compound, space group, case, functional, result, expt.
YRu2, "P6_3/mmc, hexagonal", non-spin-polarized, r2SCAN meta-GGA, formation energy -0.3 eV/atom, -
LaThO2N, P3m1, -, HSE06 hybrid DFT, theoretical least direct gap 3.80 eV; density 8.59 g/cm³; energy above competing phases 42 meV/atom, -
Cr3O5, "C2/c, monoclinic", "double counting: following, kelvin: 600", "PBEsol+DMFT at 600 K, paramagnetic", paramagnet's gap by DMFT 0.0 eV; paramagnet's largest lasting local moment along one axis by DMFT 2.7 μB; largest instantaneous local moment along one axis by DMFT 2.92 μB, -
Ca2CuSi3, "Pmma, orthorhombic", -, DFT (PBE), net magnetic moment 0.0 μB/atom, -
sodium ferrite (NaFeO2), "I-4, tetragonal", -, r2SCAN+U, density 3.39 g/cm³; energy above competing phases 101 meV/atom, NaFeO2 (phase not stated): density 4.05 g/cm³
MgV2O2(PO4)2, "C2/m, monoclinic", -, r2SCAN+U, net magnetic moment 0.0 μB/atom, -
Cs2MnP2O7, "Pmmn, orthorhombic", -, r2SCAN+U, formation energy -2.5 eV/atom, -
BeH2P2O5, "I2_13, cubic", -, r2SCAN+rVV10, volume 25 Å³/atom, -
MoCl3, Fddd, -, r2SCAN+U+rVV10, net magnetic moment 0.0 μB/atom, -
LiMgPtSb, "F-43m, cubic", -, DFT (PBE), density 8.12 g/cm³; cohesive energy 3.28 eV/atom; states at Fermi level 0.33 per eV per atom, -
WOs2Rh2, "P6_3/mmc, hexagonal", -, r2SCAN meta-GGA, volume 14 Å³/atom, -
NaSrSb, Pnma, -, DFT (PBE), density 3.96 g/cm³; energy above competing phases 7 meV/atom; cohesive energy 2.63 eV/atom, -
BaCaN2H2, "I4/mcm, tetragonal", -, HSE06 hybrid DFT, energy above competing phases 92 meV/atom, -
Th3Pt3Sb4, I-43d, -, r2SCAN+rVV10, density 12.13 g/cm³; energy above competing phases -223 meV/atom; cohesive energy 6.13 eV/atom, -
NiTiN2, "R-3m, rhombohedral", -, r2SCAN+rVV10, volume 9 Å³/atom, -
ZnNiMn3O8, "P1, triclinic", -, DFT (PBE), formation energy -1.5 eV/atom, -
GdYAl4, "F-43m, cubic", -, r2SCAN meta-GGA, volume 20 Å³/atom, -
Mn2Fe6O11, P1, -, r2SCAN+rVV10, volume 10 Å³/atom, -
Ca4Hg3Fe2O10, R-3m, -, DFT (PBEsol), density 6.01 g/cm³, -
CuCoF6, "P2_1/c, monoclinic", -, r2SCAN+U, density 4.27 g/cm³; energy above competing phases -10 meV/atom, -
Os2SbAsTe2, P21, -, HSE06 hybrid DFT, theoretical least direct gap 1.92 eV, -
Ba4P2Te, "I-42d, tetragonal", -, r2SCAN+rVV10, theoretical band gap 1.5 eV, -
NaLiTe, P63/mmc, no spin, r2SCAN meta-GGA, volume 25 Å³/atom, NaLiTe (Pnma): volume 25.07 Å³/atom (diffraction)
Ta5CoGe2, "I4/mcm, tetragonal", -, DFT (PBE), volume 16 Å³/atom, -
Na2Li2B2O5, "Cmcm, orthorhombic", -, r2SCAN meta-GGA, density 2.46 g/cm³; energy above competing phases -16 meV/atom; cohesive energy 5.29 eV/atom, -
NaMgH2, "P4/mmm, tetragonal", -, r2SCAN meta-GGA, density 1.48 g/cm³; energy above competing phases 202 meV/atom; cohesive energy 1.92 eV/atom; states at Fermi level 0.17 per eV per atom, -
Rb2MnI4, P21/m, -, r2SCAN+U, volume 46 Å³/atom, -
FeB-type TiSi, Pnma, -, DFT (PBE), net magnetic moment 0.0 μB/atom, -
double perovskite Cs2NaBiBr6, -, -, DD-RSH-CAM with spin-orbit coupling, theoretical excess of the least direct gap over the band gap by DD-RSH-CAM 0.31 eV, -
KSbO2, "C2/c, monoclinic", -, r2SCAN+rVV10, density 4.43 g/cm³; energy above competing phases -34 meV/atom; cohesive energy 4.05 eV/atom, -
Th2ZrO6, "Imm2, orthorhombic", -, HSE06 hybrid DFT, volume 13 Å³/atom, -
K4HgAs2, "R-3m, rhombohedral", -, r2SCAN meta-GGA, density 3.16 g/cm³; energy above competing phases -84 meV/atom; cohesive energy 1.94 eV/atom, -